Simulation summary

| Crystal | Symmetry | Case | measured | Functional | Result |
|---|---|---|---|---|---|
| ordered Mg0.25Cd0.25Zn0.5O | Pm, No. 6 | - | - | WC | CBM effective mass 0.16 m_0 |
| ScLaO3 | P3m1, No. 156 | - | - | optB86b-vdW | CBM effective mass 1.06 m_0 |
| H2SnMoO6 | R-3 | - | - | hybrid DFT (HSE06) | calculated lowest direct bandgap 3.090 eV |
| NiCoSi2 | P4/mmm, No. 123 | - | - | DFT (LDA) | V/N 10 Å³/atom |
| Mg5Zn3Se8 | R3m | - | - | PW91 | calculated band gap 0.2 eV |
| Mn2AsBr | P3m1 | - | - | r2SCAN+rVV10 | magnetization M 0.0 Bohr magnetons per atom |
| cubic perovskite MgKH3 | - | biaxial ε∥ = -0.75%, (001) plane | unstrained MgKH3 (Pm-3m): volume 13.04 Å³/atom (diffraction) | DFT (PBEsol) | V/N 12 Å³/atom |
| BaSr2Ti3O9 | Cmmm | -1% biaxial strain in the (001) plane | - | DFT (PBEsol) | longest Ba–X distance (X = first-shell neighbor) 2.804 Å; out-of-plane strain normal to (001) 0.650 % |
| ordered Sr0.5Ba0.5TiO3 | P4/mmm, No. 123 | - | - | SevenNet-0 (machine-learned potential) | E_form -3.2 eV/atom |
| SnO | - | nanosheet, uniaxial strain εxx = -0.5%, x ∥ shortest lattice vector | - | DFT (PBEsol) | energy difference ΔE with respect to the unstrained lattice -0.023 meV/atom; uniaxial membrane stress (negative in compression) 0.091 N/m |
| ReVS2Se2 | P3m1, No. 156 | - | - | PBE+D3(BJ) | calculated band gap 0.0 eV |
| ordered W0.5Mo0.5S1.25Se0.75 | - | nanosheet, uniaxial strain εyy = +2.4%, y in-plane and ⊥ shortest lattice vector | - | GFN1-xTB (tight binding) | CBM effective mass 0.50 m_0 |